Computed values

[r2SCAN meta-GGA] MgMnTe2 (P-4m2, No. 115), ε_[001] = +2.4%, uniaxial: computed band gap = 2.6 eV
[GGA-PBEsol] α-MoB2 (P6/mmm, No. 191), (0001) biaxial strain, ε_∥ = -3%, ε_⊥ = 0 (remark: without LO-TO splitting): highest zone-center phonon = 991 cm-1
[GGA-PBEsol] rhombohedral CsGeI3 (remark: doubtful): computed smallest direct gap = 0.409 eV [experiment: band gap = 1.6 eV]
[PET-OMAD-S (machine-learned potential)] ordered W0.5Mo0.5N (Pmm2, No. 25): shear modulus (Hill average) = 117.5 GPa, Young's modulus (Hill average) = 316.3 GPa, Poisson's ratio (Hill average) = 0.346, longitudinal speed of sound in a polycrystal = 6.246 km/s, transverse speed of sound in a polycrystal = 3.032 km/s, elastic Debye temperature = 470.9 K